{"compound": "trigonal GeSb4Te7", "method": "optB88-vdW", "volume [Å³/atom]": 32.7}
{"compound": "Ge-III", "experiment": "volume 20.45 Å³/atom (diffraction)", "method": "r²SCAN", "volume [Å³/atom]": 21.0}
{"compound": "ZrTi2N3", "space_group": "P2/m", "system": "-1.2% [010] uniaxial strain", "method": "GGA-PBEsol", "volume [Å³/atom]": 10.2}
{"compound": "tetragonal Sr2MgWO6", "system": "+0.5% [001] uniaxial strain", "method": "DFT-LDA", "volume [Å³/atom]": 12.0}
{"compound": "Cu2AlGaO4", "space_group": "P312", "method": "GGA-PBEsol", "volume [Å³/atom]": 10.4}
{"compound": "SiSn", "space_group": "R3m", "method": "MACE-MPA-0 (machine-learned potential)", "volume [Å³/atom]": 27.3}
{"compound": "AlPO4 tridymite", "space_group": "P63mc", "system": "-2.4% biaxial strain parallel to (0001)", "experiment": "unstrained AlPO4 (P3121): volume 12.89 Å³/atom (diffraction)", "method": "PBE+D4", "volume [Å³/atom]": 17.4}
{"compound": "CdMgZn2Te4", "space_group": "Pmm2", "system": "+3% [010] uniaxial strain", "method": "MACE-MPA-0 (machine-learned potential)", "volume [Å³/atom]": 33.0}